Computed values

Calculations on GeCSe4 (C2/m) with DFT (PBEsol) yield a volume of 26.4 Å³/atom. With MACE-MPA-0+D3(BJ) (machine-learned potential), we obtain for Sc4Y3N7 (R3m) a volume of 12.6 Å³/atom. Calculations on Fe3RhN (Pm-3m) (+0.8% biaxial strain in the (111) plane) with DFT (PBE) (remark: doubtful) yield a volume of 11.5 Å³/atom. Calculations on AlGaP2 (P3m1) with r2SCAN meta-GGA yield a volume of 20.6 Å³/atom. Calculations on Sn2LaKO6 (P4/mmm) with PBEsol+U yield a volume of 13.4 Å³/atom. Calculations on Ni4Sc3YSb4 (P-43m) (at 12 GPa) with r2SCAN meta-GGA yield a volume of 17.7 Å³/atom. Calculations on Ti2SrBaO6 (Fm-3m) with MACE-MPA-0+D3(BJ) (machine-learned potential) yield a volume of 12.5 Å³/atom. Calculations on Fe4Cr (C2/m) (+3.6% uniaxial strain along [001]) with MACE-MPA-0 (machine-learned potential) yield a volume of 12.0 Å³/atom. Calculations on GeSiO4 (P2) (-1.5% uniaxial strain along [001]) with DFT (PBEsol) yield a volume of 13.0 Å³/atom. With PBE+D3(BJ), we obtain for LaAlS3 (I-4m2) a volume of 25.5 Å³/atom. Calculations on Ni2MnGa (I4/mmm) (+3% uniaxial strain along [100]) with DFT (PBEsol) yield a volume of 11.7 Å³/atom. Calculations on Tl2SiF6 (Fm-3m) (-3% biaxial strain in the (111) plane) with rev-vdW-DF2 yield a volume of 16.7 Å³/atom. Calculations on Zn2ScTe3H (P-6m2) with PET-MAD-S 1.6 (machine-learned potential) yield a volume of 20.8 Å³/atom. With DFT (PBE), we obtain for RuNiC (Fdd2) a volume of 10.7 Å³/atom. With DFT (PBE), we obtain for WNbSi4 (C2/m) (+0.75% uniaxial strain along [010]) a volume of 14.3 Å³/atom. With DFT (PBEsol), we obtain for tetragonal HfO2 (-1.2% uniaxial strain along [001]) a volume of 10.8 Å³/atom. Experimentally, unstrained HfO2 (P21/c) has a volume of 11.53 Å³/atom (diffraction). Calculations on GaLiNCl (R3m) with DFT-LDA yield a volume of 12.6 Å³/atom. With PET-OMat-S (machine-learned potential), we obtain for Ti3WC4 (R-3m) (+2% biaxial strain in the (0001) plane) a volume of 10.5 Å³/atom. With Stillinger-Weber (force field), we obtain for ZnCdTe2 (P3m1) a volume of 31.0 Å³/atom. With MACE-MPA-0 (machine-learned potential), we obtain for KAlGeO4 (P31c) a volume of 16.1 Å³/atom. Calculations on SiGe5P8 (Pm) with DFT (PBE) yield a volume of 23.3 Å³/atom. Calculations on InAl3AsBi3 (Cm) (-2.4% biaxial strain in the (001) plane) with MACE-MPA-0 (machine-learned potential) yield a volume of 31.1 Å³/atom. With r2SCAN meta-GGA, we obtain for SbAlPAs (R3m) a volume of 26.8 Å³/atom. Calculations on Ni4Mn3SnO12 (Im-3) with PBE+U yield a volume of 10.0 Å³/atom.